Simulation summary

SnGe4S2Te3 (Cm); DFT-LDA; theoretical largest spacing between adjacent energy levels near the Fermi level: 0.260 eV; theoretical highest occupied to lowest unoccupied eigenvalue gap: 0.260 eV
beta′-MoO3 (P21/c), Ru substituting for Mo (site 2 of 2), 1 in 8; HISS; theoretical largest spacing between adjacent energy levels near the Fermi level: 2.399 eV; theoretical highest occupied to lowest unoccupied eigenvalue gap: 2.399 eV; total spin magnetic moment of the cell: 2 Bohr magnetons; maximum local spin moment: 1.063 Bohr magnetons [experiment: undoped MoO3 (orthorhombic alpha-MoO3, Pnma): band gap = 3.2 eV]